Calculated properties

At the DFT-PBE level, a phosphorus-for-sulfur substitution (4-fold site) in AgTaS<sub>3</sub> (Cmcm) (16.7% P-doped) shows a lattice constant a of 3.324 Å, a lattice constant b of 14.59 Å, a lattice constant c of 7.728 Å, a mean distance from the doped site to its 4 nearest neighbours of 2.521 Å and a change in volume per atom of -0.798 %.

At the DFT-PBEsol level, a silicon-for-arsenic substitution in Na<sub>3</sub>AsSe<sub>3</sub> (P2<sub>1</sub>3) (site fraction 1/4) shows a lattice constant a of 8.815 Å, a mean distance from the doped site to its 3 nearest neighbours of 2.292 Å and a change in volume per atom of 0.250 %.

At the DFT-PBE level, GaAlB<sub>2</sub>N<sub>4</sub> (P3m1) shows a lattice constant a of 2.886 Å, a lattice constant c of 9.505 Å, a density of 4.224 g/cm³, a mean distance to the nearest neighbour of 1.655 Å and a shortest distance between two atoms of 1.513 Å.

Measurements on Pb (P63/mmc) find a = 3.48, c = 5.59 Å (diffraction). Measurements on Pb (Fm-3m) find a density of 11.3 g/cm³ (300 K). According to DFT-PBEsol, hcp Pb (P63/mmc) has a lattice constant a of 3.439 Å, a lattice constant c of 5.832 Å, a density of 11.52 g/cm³, a mean distance to the nearest neighbour of 3.439 Å and a shortest distance between two atoms of 3.439 Å.

According to DFT-PBEsol, a nitrogen-for-oxygen substitution in MgO (Fm-3m) (site fraction 1/16) has a lattice constant a of 4.223 Å, a mean distance from the doped site to its 6 nearest neighbours of 2.127 Å and a change in volume per atom of 0.970 %.

At the PBE+D3(BJ) level, a lead-for-gallium substitution (site 3 of 4) in Ga<sub>4</sub>Se<sub>3</sub>S (P3m1) (site fraction 1/16) shows a lattice constant a of 3.774 Å, a lattice constant c of 15.91 Å, a mean distance from the doped site to its 4 nearest neighbours of 2.753 Å and a change in volume per atom of 2.310 %.

At the DFT-PBE level, WP (P-6m2) shows a lattice constant a of 3.246 Å and a lattice constant c of 3.212 Å.

At the DFT-PBE level, a carbon-for-nitrogen substitution (next to 4 Ta and 2 W) in TaWN<sub>2</sub> (Pmc2<sub>1</sub>) (25% C-doped) shows a lattice constant a of 2.870 Å, a lattice constant b of 5.872 Å, a lattice constant c of 5.086 Å, a mean distance from the doped site to its 6 nearest neighbours of 2.221 Å and a change in volume per atom of 0.636 %.

According to DFT-PBEsol, Nb substituting for Ti in Hf3TiN4 (Pm-3m) (1 in 4) has a lattice constant a of 4.442 Å, a mean distance from the doped site to its 6 nearest neighbours of 2.277 Å and a change in volume per atom of 0.446 %.

At the DFT-PBEsol level, HfZrO4 (Cmmm) shows a lattice constant a of 6.834 Å, a lattice constant b of 6.821 Å, a lattice constant c of 3.219 Å, a density of 7.385 g/cm³, a mean distance to the nearest neighbour of 2.079 Å and a mean distance from Zr to its 6 nearest neighbours of 2.094 Å.

As measured, Gd2O3 (phase not stated) has a density of 7.407 g/cm³ (powder, 288 K, printed as relative density). According to DFT-PBEsol, hexagonal Gd<sub>2</sub>O<sub>3</sub> (P-3m1) has a lattice constant a of 3.705 Å, a lattice constant c of 5.835 Å, a density of 8.676 g/cm³, a mean distance to the nearest neighbour of 2.299 Å and a mean distance from Gd to its 7 nearest neighbours of 2.393 Å.

According to DFT-r2SCAN, a germanium-for-phosphorus substitution (site 4 of 6) in GaAl<sub>7</sub>P<sub>8</sub> (Pm) (site fraction 1/16) has a lattice constant a of 6.402 Å, a lattice constant b of 7.714 Å, a lattice constant c of 6.715 Å, a mean distance from the doped site to its 4 nearest neighbours of 2.439 Å and a change in volume per atom of 0.943 %.

According to DFT-PBEsol, Ga<sub>3</sub>Al<sub>2</sub>AsSb<sub>4</sub> (Cm) has a lattice constant a of 14.16 Å, a lattice constant b of 4.282 Å, a lattice constant c of 10.45 Å, a density of 4.970 g/cm³, a mean distance to the nearest neighbour of 2.579 Å and a β of the conventional cell of 119.6 °.

At the PBE+D3(BJ) level, a vanadium-for-tungsten substitution (next to 3 S and 3 Se) in Nb<sub>2</sub>W<sub>2</sub>S<sub>5</sub>Se<sub>3</sub> (P3m1) (25% V-doped) shows a lattice constant a of 3.270 Å, a lattice constant c of 24.47 Å, a mean distance from the doped site to its 6 nearest neighbours of 2.427 Å and a change in volume per atom of -0.299 %.

According to DFT-PBEsol, a manganese-for-cobalt substitution in CoB (Pnma) (site fraction 1/16) has a lattice constant a of 5.114 Å, a lattice constant b of 3.037 Å, a lattice constant c of 3.892 Å, a mean distance from the doped site to its 7 nearest neighbours of 2.106 Å and a change in volume per atom of 0.523 %.

According to DFT-r2SCAN, a cadmium-for-magnesium substitution (next to 8 Mg) in CaMg<sub>3</sub> (Fm-3m) (site fraction 1/24) has a lattice constant a of 7.429 Å, a mean distance from the doped site to its 8 nearest neighbours of 3.188 Å and a change in volume per atom of -0.972 %.